First-principles data

hexagonal FrLuSe2 (P6_3/mmc, #194) by PBEsol => heat of formation -1.63 eV/atom
rhombohedral Sn3NO4F3 (R3, #146) by vdW-DF2 => heat of formation -1.50 eV/atom
Ti4LiAg (P4/mmm) by HSE06 (remark: doubtful: it includes the strain energy of another functional's geometry) => heat of formation 0.06 eV/atom
trigonal ZnLaNi2As2 (P-3m1, #164) by r²SCAN+rVV10 => heat of formation -0.75 eV/atom
rhombohedral Sr2CuAl (R3m, #160) by r2SCAN => heat of formation -0.15 eV/atom
monoclinic ordered Hg0.5Zn0.5SnTe2 (C2/m, #12) by r2SCAN => heat of formation -0.20 eV/atom
tetragonal MgIrNi2C (P4/mmm, #123) by LDA (remark: doubtful: it includes the strain energy of another functional's geometry) => heat of formation -0.15 eV/atom
tetragonal LiAg2SO4F (P-42m, #111) by r2SCAN => heat of formation -1.39 eV/atom
tetragonal Mn3ReGa4Si4 (I4mm, #107) by SOGGA11 => heat of formation -0.19 eV/atom
monoclinic ordered Cs0.5Rb0.5HSe (Pm, #6) by r²SCAN+SOC => heat of formation -0.83 eV/atom
cubic BaMg3Se4 (Pm-3m, #221) by PBEsol => heat of formation -1.19 eV/atom
monoclinic LuNbSe4 (P2/c, #13) by r2SCAN => heat of formation -1.23 eV/atom
orthorhombic Ta2W2CN3 (Pmm2, #25) by r2SCAN => heat of formation -0.59 eV/atom
rhombohedral ordered In0.2Al0.8As0.2Sb0.8 (R3m, #160) by r2SCAN => heat of formation -0.29 eV/atom
trigonal Cu2GeSe3 (P31m, #157) by PBEsol => heat of formation -0.16 eV/atom [experiment: Cu2GeSe3 (Cc): formation enthalpy -173.9 kJ/mol (powder, 298 K, EMF with a solid Cu+ electrolyte)]
orthorhombic ordered Cd0.5Hg0.25Zn0.25S (Pmm2, #25) by PBEsol => heat of formation -0.57 eV/atom
trigonal Sr3Se2Te (P-3m1, #164) by PBEsol => heat of formation -1.95 eV/atom
LaAg5 (P6/mmm) by vdW-DF3-opt1 => heat of formation -0.16 eV/atom
rhombohedral Sn2Hg2ZnS5 (R3m, #160) by HSE06 => heat of formation -0.30 eV/atom
monoclinic Li3TaSe3S (Cm, #8) by HSE06 => heat of formation -1.17 eV/atom
rhombohedral Ti3NbCN3 (R3m, #160) by HSE06 (remark: doubtful: it includes the strain energy of another functional's geometry) => heat of formation -1.51 eV/atom
monoclinic Cs3Rb3Cl2Br4 (C2, #5) by MACE-MPA-0 (machine-learned potential) => heat of formation -1.95 eV/atom
Li2TlI3 (P-4m2) by vdW-DF3-opt1 => heat of formation -1.27 eV/atom
CoCu8 (I4/mmm) by HSE06 => heat of formation 0.00 eV/atom
Cd3IrAu2 (P4/mmm) by MACE-MPA-0 (machine-learned potential) (remark: doubtful: it relaxed to a cell whose proportions differ from the given one's by over 8%) => heat of formation -0.03 eV/atom
orthorhombic Hf3Ag2AuZn6 (Immm, #71) by r2SCAN => heat of formation -0.12 eV/atom
In4NPSbAs (I-4) by LDA => heat of formation -0.11 eV/atom
tetragonal ordered Cs1.5Rb0.5Te (P-4m2, #115) by PBEsol => heat of formation -1.02 eV/atom
rhombohedral Ga7N3Sb4 (R3, #146) by r2SCAN => heat of formation -0.06 eV/atom
rhombohedral ordered Sn0.25Ge0.625Si0.125 (R3m, #160) by HSE06 => heat of formation 0.12 eV/atom
tetragonal MgCuNi2C (P4/mmm, #123) by HSE06 (remark: doubtful: it includes the strain energy of another functional's geometry) => heat of formation -0.02 eV/atom
Ga3PO7 (R3m) by r²SCAN+D4 => heat of formation -2.26 eV/atom